DFT results

At the r2SCAN level, Co2Ni2CuRu2 in Pm shows a net magnetic moment μ of 0.96 μ_B/atom.

According to PBEsol, Pd2Pt2Al in I4/mmm (+1% uniaxial strain along [100]) has a computed electronic band gap of 0.00 eV.

At the r2SCAN level, BaGd2Te3 in C2/m shows an electronic density of states near the Fermi level (within about 0.4 eV) of 0.789 states/eV per atom and a largest local magnetic moment (spin contribution) of 7.201 μB.

At the PET-OMat-S (machine-learned potential) level, Ta5W4Mo in P4/mmm shows a C44 of 56.31 GPa, a Hill-averaged Poisson ratio of 0.373, a longitudinal acoustic velocity (polycrystalline average) of 4.348 km s⁻¹, a polycrystalline transverse sound velocity of 1.957 km s⁻¹ and a Debye temperature from elastic wave velocities of 255.4 K.

At the AM05 level, LiCa2AgP2 in P-6m2 shows a lowest optical-branch frequency at the BZ center (negative for an imaginary mode) of 43.75 cm-1.

At the PBEsol level, HfTi4C5 in R-3m (uniaxial strain ∥ [11-20]: +1.5%) shows an electronic density of states near the Fermi level (within about 0.2 eV) of 0.153 states/eV per atom, an elastic strain energy of 3.207 meV per atom and a uniaxial stress σ (positive in tension) of 6.504 GPa.

At the rev-vdW-DF2 level, Ca2TeCl2 in P-3m1 shows a C33 of 35.85 GPa, a C44 of 30.87 GPa, a Hill-averaged Poisson ratio of 0.318, a longitudinal acoustic velocity (polycrystalline average) of 4.175 km s⁻¹, a polycrystalline transverse sound velocity of 2.155 km s⁻¹ and a Debye temperature from elastic wave velocities of 237.5 K.

At the r2SCAN level, CaZn in Cmcm (+3.6% [100]/[010] shear strain) (remark: doubtful) shows a ⟨v_F⟩ of 4.946 10⁵ m/s.

At the r²SCAN+rVV10 level, Nb5Mo3 in P4/mmm (remark: doubtful: it includes the strain energy of another functional's geometry) shows an E_f of -0.10 eV/atom.

At the mTASK level, Ga4S2Se3Te in Pm shows a computed electronic band gap of 0.00 eV.

According to PET-OMat-S+D3(BJ) (machine-learned potential), C8H5ClAs4 in P-1 (remark: doubtful: it relaxed to a cell whose proportions differ from the given one's by over 8%) has a bulk modulus B_0 of 13 GPa.

According to OFR2, Nb3Mo3PbGe in R3 (uniaxial strain ∥ [0001]: +2%) has an electronic density of states near the Fermi level (within about 0.2 eV) of 0.449 states/eV per atom.

According to MACE-MPA-0 (machine-learned potential), Cd7S5SeTe in R3m has a C44 of 26.31 GPa, a Hill-averaged Poisson ratio of 0.326, a longitudinal acoustic velocity (polycrystalline average) of 3.914 km s⁻¹, a polycrystalline transverse sound velocity of 1.990 km s⁻¹ and a Debye temperature from elastic wave velocities of 235.9 K.

According to PBEsol+DMFT, V2CTe in P63/mmc has a largest long-lived d-shell local moment in the paramagnetic state of 0.317 μB, a highest instantaneous on-site magnetic moment of the d electrons of 1.856 μB and a mass enhancement factor of 1.358.

According to PBEsol, NbCd3 in Pm-3m has a bulk modulus B_0 of 112 GPa.

At the HSEsol level, IrCuAl2 in Cmme (uniaxial strain ∥ [010]: -2.4%) shows an electronic density of states near the Fermi level (within about 0.2 eV) of 0.055 states/eV per atom, an elastic strain energy of 8.013 meV per atom and a uniaxial stress σ (positive in tension) of -8.176 GPa.

According to HSE06+D3(BJ), VPt3Se6Te2 in P3m1 (uniaxial strain ∥ [11-20]: +2%) has a computed electronic band gap of 0.00 eV.

At the SevenNet-0 (machine-learned potential) level, BaNi3Si in P4/nmm (remark: without LO-TO splitting) shows a top zone-centre optical mode of 366 cm-1.

According to PET-OMAD-S+D3(BJ) (machine-learned potential), C2H6IAs in Pbca has a lowest optical-branch frequency at the BZ center (negative for an imaginary mode) of -152.8 cm-1.

When unstrained Ca2B2SiO7 (P-421m) is measured, a = 7.125, c = 4.818 Å (diffraction). According to r2SCAN, okayamalite (Ca2B2SiO7) (uniaxial strain ∥ [100]: -2%) has a lattice parameter c of 4.840 angstrom, a mass per unit volume of 3.327 g/cc, an average nearest-neighbor distance ⟨d_NN⟩ of 1.632 angstrom, a shortest B nearest-neighbour distance of 1.387 angstrom, a maximum first-shell B–neighbour separation r_max of 1.587 angstrom and a strain averaged over the two transverse directions of 0.517 %.

According to PBEsol, CuFeCoSnGe in Pmma (90-degree spiral spin configuration) (remark: doubtful) has an energy relative to the FM-initialized state of 35.80 meV per Fe atom.

Experiment gives unstrained Sn2Cu5S7 (C2) a volume of 19.59 Å³/atom (293 K, diffraction). At the r2SCAN level, Sn2Cu5S7 in C2 (+2.4% equibiaxial strain in (100)) shows a cell volume per atom of 19.9 Å3/atom.

At the PBEsol level, C3GeSi10 in R3m shows a cell volume per atom of 15.6 Å3/atom.

According to WC, FeIr3Ga2 in P4/mmm has a net magnetic moment μ of 0.66 μ_B/atom.

According to vdW-DF-C09, Pt3SeS3Te2 in P3m1 (P3m1 ordered phase, 33% dissimilar pairs) has an electronic density of states near the Fermi level (within about 0.4 eV) of 0.326 states/eV per atom.

When unstrained Nb5Ni (Fd-3m) is measured, the volume is 16.44 Å³/atom (diffraction). According to MACE-MPA-0 (machine-learned potential), Nb5Ni in Cmmm (uniaxial strain ∥ [001]: -1%) has a cell volume per atom of 17.0 Å3/atom.

At the PBEsol level, Co4Ni in Immm shows an electronic density of states near the Fermi level (within about 0.2 eV) of 1.101 states/eV per atom, a spin polarization near the Fermi level of -72.64 % and a largest local magnetic moment (spin contribution) of 1.626 μB.

According to r2SCAN, La2YO2 in I4/mmm (uniaxial strain ∥ [100]: +1.2%) has a cell volume per atom of 29.6 Å3/atom.

According to AM05, TiMoRu2 in P4/mmm (-0.8% biaxial strain in the (100) plane) (remark: doubtful: the average over energy may be far from the value at the Fermi level itself, and can even change the other way) has an electronic density of states near the Fermi level (within about 0.2 eV) of 0.762 states/eV per atom.

At the PET-OMat-S (machine-learned potential) level, CaPt4Ag in F-43m shows an E_f of -0.54 eV/atom.

According to mBEEF, Rb2AgCuTe2 in P-6m2 has a computed smallest direct gap of 0.659 eV.

At the r²SCAN+D3(BJ) level, C22H24S2 in P-1 (at 2 GPa) shows a CBM effective mass of 4.34 m0.